Calculated properties

Q: What does r2SCAN+rVV10 give for Mn2SiTe4 [P-4m2]?
A: The average volume per atom is 29.6 Å^3/atom.

Q: What does DFT-r2SCAN give for GaInCa2ON2 [Pnma]?
A: The average volume per atom is 15.0 Å^3/atom.

Q: What does DFT-PBEsol give for the In-Bi compound InBi [Pnnm]?
A: The average volume per atom is 35.3 Å^3/atom.
Experiment gives InBi (P4/nmm) a volume of 29.88 Å³/atom (diffraction).

Task: estimate the r2SCAN+rVV10 result for gallium tin tantalum oxide (GaSnTaO6) [Pnc2].
Answer: average volume per atom 11.0 Å^3/atom

Task: estimate the r2SCAN+rVV10 result for Ti3Sb4 [C2/m] (no spin).
Answer: average volume per atom 22.0 Å^3/atom

Q: What does r2SCAN+rVV10 give for Zn3O5C [C2] (treated as non-magnetic)?
A: The average volume per atom is 10.4 Å^3/atom.

Task: estimate the DFT-r2SCAN result for indium carbide (In2C) [P-1].
Answer: average volume per atom 21.7 Å^3/atom

Q: What does DFT-HSE06 give for cesium cobalt iron oxide (CsCoFeO4) [Pna21]?
A: The average volume per atom is 18.5 Å^3/atom.

Q: What does r2SCAN+U give for nickel molybdenum oxide (Ni2MoO6) [P-31m]?
A: The average volume per atom is 9.7 Å^3/atom.

Task: estimate the DFT-r2SCAN result for barium magnesium oxide (BaMg3O4) [Pmmn].
Answer: average volume per atom 12.7 Å^3/atom

Task: estimate the DFT-r2SCAN result for the Mo-Cr-Al compound MoCr2Al8 [C2/m] (treated as non-magnetic).
Answer: average volume per atom 14.1 Å^3/atom

Task: estimate the r2SCAN+rVV10 result for lithium manganese arsenide (LiMnAs) [P4/nmm].
Answer: average volume per atom 15.7 Å^3/atom

Task: estimate the DFT-r2SCAN result for the V-Ru-Ag compound V2RuAg [P4/mmm].
Answer: average volume per atom 14.6 Å^3/atom

Task: estimate the r2SCAN+rVV10 result for AgBi2SbO6 [P21/c].
Answer: average volume per atom 15.1 Å^3/atom

Task: estimate the r2SCAN+rVV10 result for InAgGe2As4 [I-4].
Answer: average volume per atom 24.6 Å^3/atom

Q: What does DFT-r2SCAN give for copper zinc oxide (Cu3Zn2O5) [C2]?
A: The average volume per atom is 11.3 Å^3/atom.

Task: estimate the DFT-r2SCAN result for scandium germanide (Sc2Ge) [Pmma].
Answer: average volume per atom 20.8 Å^3/atom

Task: estimate the r2SCAN+rVV10 result for cobalt silver antimonide (Co3Ag3Sb4) [P21/m].
Answer: average volume per atom 18.0 Å^3/atom

Q: What does DFT-r2SCAN give for CuSrSb2O5 [P1]?
A: The average volume per atom is 16.4 Å^3/atom.

Q: What does r2SCAN+U give for zinc tungsten oxide (ZnWO3) [Fddd]?
A: The average volume per atom is 11.7 Å^3/atom.

Task: estimate the DFT-r2SCAN result for ZrMnGeN3 [C2].
Answer: average volume per atom 12.2 Å^3/atom

Task: estimate the DFT-PBEsol result for V7Tc7Ni3Al4B14 [Amm2].
Answer: average volume per atom 9.8 Å^3/atom

Q: What does DFT-r2SCAN give for Hf5MnSb3 [P63/mcm]?
A: The average volume per atom is 20.3 Å^3/atom.

Q: What does DFT-r2SCAN give for V3O4 [P2/c]?
A: The average volume per atom is 10.2 Å^3/atom.